Calculated properties

Task: estimate the PBEsol result for As2PbSn (I-42d, No. 122) (with the lattice vectors of CdSnAs2).
Answer: calculated electronic band gap 0.00 eV

Q: What does PBEsol give for L21 AlPd2Zr?
A: The lowest zone-center optical phonon frequency (negative if imaginary) is 69.98 1/cm.

Task: estimate the HSE06 result for MgP4 (P21/c, No. 14) (P = 10 GPa).
Answer: calculated minimum direct band gap 0.902 eV

Q: What does r2SCAN give for Cd2MgTe4Zn (Cm, No. 8) ((010) in-plane biaxial strain of -1.5%)?
A: The calculated minimum direct band gap is 1.587 eV.

Q: What does SevenNet-l3i5 (machine-learned potential) give for BaO6SbScSr (Cm, No. 8)?
A: The V/N is 13.9 A^3/atom.

Q: What does r2SCAN give for Hf2Ir2BiSb (P-4m2)?
A: The V/N is 21.4 A^3/atom.

Q: What does HSE06 give for MgPb3Se2Te2 (R3m, No. 160) (with the lattice vectors of Pb3CdSe2Te2)?
A: The calculated electronic band gap is 0.97 eV.

Task: estimate the MACE-MPA-0 (machine-learned potential) result for AgBa2CuSb2 (P-6m2, No. 187).
Answer: lowest zone-center optical phonon frequency (negative if imaginary) 59.37 1/cm

Q: What does rVV10 give for O3SnZn (C2/m, No. 12)?
A: The V/N is 13.1 A^3/atom.

Task: estimate the LDA (VWN) result for F7KSc2 (Cmmm, No. 65).
Answer: calculated minimum direct band gap 5.832 eV

Q: What does PBEsol give for Br6NiSr (R-3m, No. 166)?
A: The lowest zone-center optical phonon frequency (negative if imaginary) is -38.02 1/cm.

Task: estimate the HSE06 result for Ca2RhAgN (P4/mmm).
Answer: bulk modulus K 78 GPa

Task: estimate the HSE06 result for Mo4Nb2W3 (P-3m1, No. 164).
Answer: V/N 16.0 A^3/atom

Q: What does PBEsol give for MgSe2Zn (R3m, No. 160) ((0001) in-plane biaxial strain of -3%)?
A: The V/N is 23.3 A^3/atom.

Q: What does HSE06 give for C4HfNbSi2 (P3m1, No. 156)?
A: The second-order elastic constant C33 is 382.2 GPa, the second-order elastic constant C44 is 24.75 GPa and the ν_H is 0.368.

Task: estimate the PBEsol+SOC result for InNi2Pt3 (P4/mmm, No. 123) (with the lattice vectors of Pt3Ni2Au).
Answer: D(E) averaged from about 0.2 eV below to about 0.2 eV above E_F 1.127 states/eV per atom, largest atomic spin magnetic moment 0.561 Bohr magnetons and maximum on-site orbital magnetic moment (absolute value) 0.073 Bohr magnetons

Task: estimate the PBEsol result for AsZr (R3m, No. 160).
Answer: crystal density 6.946 g/cc, nearest-neighbor distance averaged over all atoms 2.677 Å, a-axis length 3.740 Å, c-axis length 19.68 Å and smallest separation between any zirconium atom and another atom 2.644 Å

Q: What does BLYP give for GeSc (Cmcm, No. 63) (+3% [001]/[100] shear strain)?
A: The D(E) averaged from about 0.2 eV below to about 0.2 eV above E_F is 0.568 states/eV per atom, the average v_F is 3.999 10⁵ m/s, the strain energy is 4.484 meV atom⁻¹ and the τ_shear is 2.374 GPa.

Q: What does PBEsol give for MgTe4Zn3 (Pmm2, No. 25) (remark: without LO-TO splitting)?
A: The maximum zone-center phonon frequency (no LO-TO splitting) is 269 1/cm.

Task: estimate the PET-MAD-S 1.6 (machine-learned potential) result for Ta5Ru (P4/mmm).
Answer: V/N 17.2 A^3/atom

Task: estimate the HSE06 result for SnGe3O8 (Cmmm).
Answer: calculated electronic band gap 3.22 eV

Q: What does r2SCAN give for NiPdPt8 (P4/m, No. 83) ((001) in-plane biaxial strain of -1.6%) (remark: doubtful: the run may have ended in a false, metastable or unconverged electronic or spin state)?
A: The lowest zone-center optical phonon frequency (negative if imaginary) is -80.62 1/cm.

Measurements on CV2 (Pbcn) find a volume of 10.99 Å³/atom (diffraction).
Q: What does AM05 give for CV2 (P-3m1, No. 164)?
A: The V/N is 10.6 A^3/atom.

Q: What does PET-OMat-S (machine-learned potential) give for Se2TlY (P63/mmc, No. 194) ((0001) in-plane biaxial strain of -1%)?
A: The V/N is 29.1 A^3/atom.

Task: estimate the r2SCAN result for Sb3Sc4Se (Pm-3m, No. 221) (with the lattice vectors of Sc4As3Se).
Answer: nearest-neighbor distance averaged over all atoms 2.733 Å and average of the 6 shortest interatomic distances from the Sb site 2.733 Å

Task: estimate the r2SCAN result for CsAgAsCl6 (C2).
Answer: a-axis length 7.078 Å, lattice parameter b 11.44 Å, c-axis length 7.542 Å, crystal density 2.880 g/cc, nearest-neighbor distance averaged over all atoms 2.515 Å and lattice angle β of the conventional cell 93.98 deg

Q: What does HSE06 give for ScRhAu2 (I4/mmm)?
A: The calculated electronic band gap is 0.00 eV.

Q: What does rVV10 give for Mo4S5Se3 (P3m1) (remark: doubtful)?
A: The c-axis length is 25.38 Å.

Q: What does r2SCAN give for NbRu3Ta2Ti3V3 (Cmm2, No. 35)?
A: The V/N is 15.2 A^3/atom.

Q: What does optB86b-vdW+U give for BaGe2Ir (R-3m, No. 166)?
A: The calculated electronic band gap is 0.00 eV.

Task: estimate the r2SCAN result for InBiO4 (Cmcm).
Answer: V/N 15.2 A^3/atom

Task: estimate the PBEsol result for AlBrCuGaS3 (Cm, No. 8) (remark: doubtful).
Answer: relative permittivity ε_r (electronic contribution, averaged over directions) 6.213 and orientationally averaged refractive index in the long-wavelength limit 2.493